Calculated properties

Q: What does vdW-DF3-opt1 give for Pb3Sn3SeS5 in Cm, #8?
A: The computed lowest direct bandgap is 0.959 eV.

Q: What does r2SCAN+rVV10 give for Ge2HfO4 in P42/mbc, #135?
A: The computed lowest direct bandgap is 2.171 eV.

Q: What does HSE03 give for Bi2O2Te (bismuth oxytelluride) in I4/mmm, #139?
A: The computed lowest direct bandgap is 1.568 eV.

Task: estimate the mTASK result for MgZn3O4 in P-43m (-4.5% uniaxial strain along [001], other dimensions held).
Answer: computed lowest direct bandgap 2.868 eV
Experiment gives Mg0.25Zn0.75O (alloy, wurtzite, P63mc) a band gap of 3.8 eV (film, 300 K, optical absorption).

Q: What does RS-DDH give for CuPt-type In0.5Al0.5P (under 1.5 GPa)?
A: The computed lowest direct bandgap is 2.381 eV.
Experiment gives In0.5Al0.5P (alloy, F-43m) a smallest direct gap of 2.61 eV (film, 6e+17 carriers per cm³, p-type cladding layer in laser structure, photoreflectance).

Q: What does BLYP give for high-temperature hexagonal barium aluminate (uniaxially strained by +1.5% along [1-100])?
A: The computed lowest direct bandgap is 4.339 eV.
Experiment gives unstrained BaAl2O4 (P63) a band gap of 5.8 eV (approximate).

Q: What does PBE0@PBE give for LiCaAs in P-6m2?
A: The computed lowest direct bandgap is 2.575 eV.

Task: estimate the DFT (PBEsol) result for B3P2Sb in P-4m2, #115 (remark: doubtful: the gap is so narrow that the bands may be crossed or inverted).
Answer: computed lowest direct bandgap 0.087 eV

Task: estimate the HSEsol result for Ag2ZnSnS3Se in P1, #1.
Answer: computed lowest direct bandgap 1.429 eV

Q: What does HSE06 hybrid DFT give for rhombohedral Al4C3 in R-3m (+1.5% biaxial strain in the (11-20) plane)?
A: The computed lowest direct bandgap is 2.825 eV.

Task: estimate the evGW@r2SCAN result for ordered ZnS0.5Se0.5 in P63mc, #186.
Answer: computed lowest direct bandgap 3.247 eV

Task: estimate the DFT (PBEsol) result for α-SnS in Pnma (-3% biaxial strain in the (001) plane).
Answer: computed lowest direct bandgap 0.606 eV
Experimentally, unstrained SnS (alpha-SnS, orthorhombic Pnma) has a smallest direct gap of 1.3 eV (single crystal, 300 K, spectroscopic ellipsometry).

Task: estimate the RS-DDH result for Rb2HgBr3Cl in Cm (on the lattice of K2HgBr3Cl).
Answer: computed lowest direct bandgap 4.736 eV

Q: What does B3LYP give for CaCrO4 (calcium chromate) in I41/amd, #141?
A: The computed lowest direct bandgap is 3.847 eV.

Task: estimate the HSE06 hybrid DFT result for Li2YBiTe4 in P2/m, #10.
Answer: computed lowest direct bandgap 2.064 eV

Q: What does HSE06 hybrid DFT give for SiSe2 (silicon diselenide) in I-42d, #122 (under 1.5 GPa)?
A: The computed lowest direct bandgap is 3.296 eV.